DFT results

## MgO (space group Pm-3n), neutral Mg interstitial, 24-atom cell
mBJ results
remark: doubtful
calculated maximum gap around the Fermi energy: 2.864 eV
experiment: undoped MgO (rock salt, Fm-3m): band gap 7.7 eV

## fergusonite YNbO4, neutral Y vacancy (VY), 24-atom cell, chemical potentials of the pure elements
AM05 results
remark: doubtful: it includes the strain energy of another functional's geometry
ΔE_f: 14.79 eV

## RhCo4Ni2 (space group R3m)
DFT-PBE results
mean density of states in a window of roughly ±0.2 eV centred on E_F: 1.253 states/eV per atom
spin polarization around the Fermi energy: -62.80 %
largest atomic spin magnetic moment: 1.870 μ_B

## AlBNAs (space group R3m), (11-20) surface, 4.9 Å film
PET-OMAD-S (machine-learned potential) results
surface energy per unit area: 1.28 J/m²

## Ta2Ti2P3N (space group I4/mmm)
DFT (LDA) results
crystal density: 8.326 g/cm3
average nearest-neighbor distance: 2.255 Å
a: 4.784 Å
cell parameter along the c axis: 9.838 Å
average distance between N and its 6 nearest neighbours: 2.260 Å
average distance between P and its 6 nearest neighbours: 2.486 Å

## zinc-blende GaP (space group F-43m), (110) surface, 15.4 Å film
DFT-PBEsol results
ionisation energy: 5.29 eV
experiment: ionisation energy 5.95 eV ((110) face)

## (100)-oriented Al6P3As2Sb surface (space group C2), t_film = 6.0 Å
DFT-PBEsol results
remark: doubtful: the gap is so narrow that the bands may be crossed or inverted
calculated band gap: 0.04 eV

## YAlO3 (space group R-3c)
DFT-PBEsol results
remark: doubtful: it includes the strain energy of another functional's geometry
E_f: -3.44 eV per atom
experiment: YAlO3 (perovskite, Pnma): formation enthalpy -1813.4 kJ/mol (298 K)